Calculated properties

Calculations on Sr2Hg4CdAl (space group R-3m) with GGA-PBE (remark: without LO-TO splitting) yield a maximum zone-center phonon frequency (no LO-TO splitting) of 121 1/cm.
Calculations on HfSn3O8 (space group C2/m) with SevenNet-l3i5 (machine-learned potential) (remark: without LO-TO splitting) yield a maximum zone-center phonon frequency (no LO-TO splitting) of 735 1/cm.
Experiment gives PbS (Fm-3m) a highest zone-centre phonon of 65.04 cm⁻¹ (300 K, zone-centre TO phonon). With PET-OMAD-S (machine-learned potential), we obtain for galena (PbS) (space group Fm-3m) (remark: without LO-TO splitting) a maximum zone-center phonon frequency (no LO-TO splitting) of 71 1/cm.
Calculations on Al4Se3S (space group P3m1) ((0001) in-plane biaxial strain of +3%, no out-of-plane cell relaxation) with PBE+D3(BJ) (remark: without LO-TO splitting) yield a maximum zone-center phonon frequency (no LO-TO splitting) of 454 1/cm.
Calculations on AgCuSn2 (space group Pmm2) with PET-MAD-S 1.6 (machine-learned potential) (remark: without LO-TO splitting) yield a maximum zone-center phonon frequency (no LO-TO splitting) of 193 1/cm.
With PET-OMat-S (machine-learned potential), we obtain for TiMoCr2 (space group Fm-3m) (remark: without LO-TO splitting) a maximum zone-center phonon frequency (no LO-TO splitting) of 295 1/cm.
Calculations on ferroelectric LiTaO3 (space group R3c) (+0.75% biaxial strain in the (0001) plane) with PET-MAD-S 1.6+D3(BJ) (machine-learned potential) (remark: without LO-TO splitting) yield a maximum zone-center phonon frequency (no LO-TO splitting) of 911 1/cm.
Calculations on Ni2Zn2SbAs (space group P4mm) with optB88-vdW (remark: without LO-TO splitting) yield a maximum zone-center phonon frequency (no LO-TO splitting) of 248 1/cm.
Calculations on BaPb3 (space group Pm-3m) with r2SCAN meta-GGA (remark: without LO-TO splitting) yield a maximum zone-center phonon frequency (no LO-TO splitting) of 111 1/cm.
With DFT-LDA, we obtain for SnSiO4 (space group Cmmm) (lattice fixed to that of GeSiO4) (remark: without LO-TO splitting) a maximum zone-center phonon frequency (no LO-TO splitting) of 1047 1/cm.
With PET-OMat-S (machine-learned potential), we obtain for Na3As-type Na3Sb (under uniaxial strain of +2% in the [1-100] direction) (remark: without LO-TO splitting) a maximum zone-center phonon frequency (no LO-TO splitting) of 190 1/cm.
With GGA-PBE, we obtain for Cd2ZnS2Se (space group Imm2) ((010)-plane biaxial strain: -1.6%) (remark: without LO-TO splitting) a maximum zone-center phonon frequency (no LO-TO splitting) of 286 1/cm.